Computed values

Calculations on AlSb (space group F-43m) (+1% biaxial strain in the (001) plane) with PET-MAD-S 1.6 (machine-learned potential) (remark: without LO-TO splitting) yield a maximum zone-center phonon frequency (no LO-TO splitting) of 301 cm-1. Experimentally, unstrained AlSb (F-43m) has a highest zone-centre phonon of 319 cm⁻¹ (infrared reststrahlen reflectivity).

With DFT-PBE, we obtain for SmLaMn₁₀ (space group Immm) a volume of 15.9 Å³/atom.

Calculations on HfTi₂NiSi₄ (space group Pm) (under 20 GPa pressure) with DFT-r2SCAN yield a Fermi-level density of states of 0.392 states/eV per atom.

Calculations on KAlSiO₄ (space group P31c) (-3% (0001) biaxial strain) with DFT-PBEsol (remark: without LO-TO splitting) yield a maximum zone-center phonon frequency (no LO-TO splitting) of 1094 cm-1.

With DFT-r2SCAN, we obtain for Zn₃InPAs₂ (space group P6̄m2) a calculated energy gap of 0.00 eV.

With PBE+U, we obtain for Rb₄MnNi₃F₁₂ (space group R3̄m) a total magnetic moment per atom of 0.05 μ_B/atom.

With DFT-PBEsol, we obtain for FeAlO₃ (space group R32) (under 6 GPa pressure) a lowest zone-centre optic mode frequency (negative when imaginary) of 220.5 cm-1.

With DFT-r2SCAN, we obtain for CoAl (cobalt monoaluminide) (space group Pm3̄m) (at the lattice parameters of RuAl) a density of electronic states g(E) within roughly 0.2 eV on either side of the Fermi level of 0.566 states/eV per atom, a mean Fermi speed of 4.180 10⁵ m/s, a spin polarization P close to the Fermi level of 29.92 %, a Hill shear modulus of 55.50 GPa, an isotropic Young's modulus in the Voigt–Reuss–Hill (VRH) scheme of 129.4 GPa and an elastic constant C11 of 98.15 GPa. When unstrained CoAl (B2, Pm-3m) is measured, the Young's modulus is 300 GPa (250 K).

Calculations on rock-salt yttrium(III) nitride with MACE-MPA-0 (machine-learned potential) yield a volume of 14.8 Å³/atom. In experiments on YN (Fm-3m), the volume is 14.65 Å³/atom (diffraction).

Calculations on Pd₂TeSeS₂ (space group Pc) (+3.6% [001] uniaxial strain) with LAK yield a strain energy per atom of 1.387 meV/atom and a uniaxial stress (tension positive) of 0.508 GPa.

With PET-MAD-S 1.6 (machine-learned potential), we obtain for ScPt3B (space group Pm-3m) a volume of 15.2 Å³/atom.

With DFT (LDA), we obtain for beta-SnS (space group Cmcm) (remark: doubtful: the gap is so narrow that the bands may be inverted) an average electron effective mass of 0.20 m₀. Measurements on SnS (orthorhombic, Pnma) find an electron mass of 0.45 m_e (density-of-states).

With PET-OMAD-S (machine-learned potential), we obtain for SiO₂ (silicon(IV) oxide) (space group P3₁21) (+3.6% (0001) biaxial strain) a strain energy per atom of 8.018 meV/atom and a mean in-plane stress σ∥ (positive = tensile) of 2.640 GPa.

With DFT-r2SCAN, we obtain for a sheet of Ti₂S₃Se a conduction band minimum below the vacuum level of 5.66 eV.

Calculations on theta-aluminum(III) oxide (space group C2/m) (shear strain of +1.12% between the [001] and [010] directions) with rigid-ion Morse (force field) yield a lowest zone-centre optic mode frequency (negative when imaginary) of 178.9 cm-1.

Calculations on TaVSe₅ (space group Pm) (+2% biaxial strain parallel to (001), zero out-of-plane strain) with GLLB-SC yield an average electron effective mass of 1.91 m₀.

With DFT-PBEsol, we obtain for CdSiBi₂ (space group I4̄2d) (remark: without LO-TO splitting) a maximum zone-center phonon frequency (no LO-TO splitting) of 296 cm-1.

With DFT-r2SCAN, we obtain for GaAlB₂N₄ (space group Cm) (-2% (100) biaxial strain) a unit cell dimension a of 10.56 Å, a unit cell dimension b of 2.779 Å, a unit-cell parameter c of 4.915 Å, a crystal density of 4.493 g/cm³, a mean nearest-neighbor separation of 1.652 Å and a shortest bond length from Ga to its first coordination sphere of 1.836 Å.

With rSCAN, we obtain for orthorhombic thallium monoiodide (remark: doubtful: it includes the strain energy of another functional's geometry) a heat of formation of -0.85 eV/atom. When it is measured, the formation enthalpy is -124 kJ/mol, or -0.643 eV/atom (II, 298 K).

Calculations on Fe₂MnNi (space group P4/mmm) with DFT-PBEsol (remark: doubtful) yield a total magnetic moment per atom of 0.78 μ_B/atom.

With revPBE, we obtain for Pb6S5Se (space group P-3m1) (+1.5% biaxial strain in the (0001) plane) a hole conductivity effective mass (directional harmonic mean) of 0.159 m₀.

Calculations on TaW2O8 (space group Amm2) with DFT-PBEsol yield a heat of formation of -2.41 eV/atom.

Calculations on Y3Si6N11 (space group P4bm) (+3% biaxial strain in the (001) plane) with DFT-PBEsol yield a volume of 12.4 Å³/atom.

Calculations on CoPd₃Si₄ (space group Pm) with DFT-PBEsol yield a Fermi-level density of states of 0.250 states/eV per atom.

With HSE06@PBE, we obtain for Sn₄S₅Se₃ (space group Cm) a calculated energy gap of 1.25 eV. In experiments on SnS1.25Se0.75 (alloy, P-3m1), the optical gap is 1.71 eV (300 K, piezoreflectance).

Calculations on B2 TiNi (space group Pm-3m) with DFT-PBE yield a crystal density of 6.492 g/cm³, a mean nearest-neighbor separation of 2.606 Å, a unit cell dimension a of 3.010 Å and a ⟨dNN⟩ (Ni site, 8-fold coordination) of 2.606 Å. Experimentally, it has a density of 6.45 g/cm³ (high-temperature phase, Nitinol, near-equiatomic) and a = 3.01 Å (CsCl type).

Calculations on Be₄MoCr (space group P3̄m1) with DFT-PBE yield a heat of formation of -0.24 eV/atom.

With PW91, we obtain for CoWP (space group Pnma) a density of electronic states g(E) within roughly 0.4 eV on either side of the Fermi level of 0.614 states/eV per atom.

Calculations on alpha-anhydrous cadmium sulfate (+2% (100) biaxial strain) with DFT-PBE yield a unit cell dimension a of 6.491 Å, a unit cell dimension b of 4.955 Å, a unit-cell parameter c of 4.985 Å, a crystal density of 4.319 g/cm³, a mean nearest-neighbor separation of 1.621 Å and a shortest bond length from S to its first coordination sphere of 1.475 Å. Experimentally, CdSO4 (Pmn21) has a = 6.558, b = 4.698, c = 4.719 Å (diffraction, on the paper's own axes). Experimentally, unstrained CdSO4 (orthorhombic, Pmn21) has a density of 4.691 g/cm³.

Calculations on 3C-SiC (space group F-43m) (-1.5% biaxial strain in the (111) plane) with DFT-PBE yield a unit cell dimension a of 4.339 Å, a crystal density of 3.261 g/cm³, a mean nearest-neighbor separation of 1.874 Å, a shortest bond length from C to its first coordination sphere of 1.874 Å, a maximum first-shell bond length around carbon of 1.892 Å and a strain perpendicular to the (111) plane of 0.307 %. Experimentally, unstrained SiC (3C, F-43m) has a density of 3.2 g/cm³ (300 K). Experimentally, unstrained SiC (β, F-43m) has a = 4.358 Å.

Calculations on BaAu₂PbO₄ (space group C2/m) (-1.5% (001) biaxial strain) with DFT-PBE yield a volume of 19.9 Å³/atom.

With PET-OMat-S (machine-learned potential), we obtain for RuWCN (space group P-6m2) a lowest zone-centre optic mode frequency (negative when imaginary) of -168.8 cm-1.